First-principles data

At the r²SCAN level, Ti$_{7}$Tl$_{2}$Ga$_{2}$B$_{8}$ (space group Pmn2$_{1}$) shows a bulk elastic modulus of 159 GPa. At the r²SCAN level, Ti8SnO (space group C2221) shows a bulk elastic modulus of 121 GPa. According to r²SCAN, KTlLa$_{2}$Th$_{2}$Ti$_{2}$O$_{12}$ (space group Pmma) has a bulk elastic modulus of 99 GPa. According to r²SCAN, bixbyite-type Ta$_{2}$N$_{3}$ has a bulk elastic modulus of 288 GPa. Experiment gives Ta2N3 (Pnma) a bulk modulus of 319 GPa (powder, experimental bulk modulus from cited work). At the r²SCAN+rVV10 level, ZnSbO3F (space group Immm) shows a bulk elastic modulus of 181 GPa. According to r²SCAN, Ti$_{3}$AlB$_{4}$ (space group P6$_{3}$/mmc) has a bulk elastic modulus of 191 GPa. According to PBEsol, corundum (aluminium oxide) has a bulk elastic modulus of 242 GPa. In experiments on it, the bulk modulus is 254 GPa (corundum, polycrystal, 298 K). According to r²SCAN, aluminum trifluoride (AlF$_{3}$) (space group R$\bar{3}$) has a bulk elastic modulus of 35 GPa. Measurements on AlF3 (R-3c) find a bulk modulus of 53.06 GPa (powder, 295 K, diamond-anvil X-ray diffraction).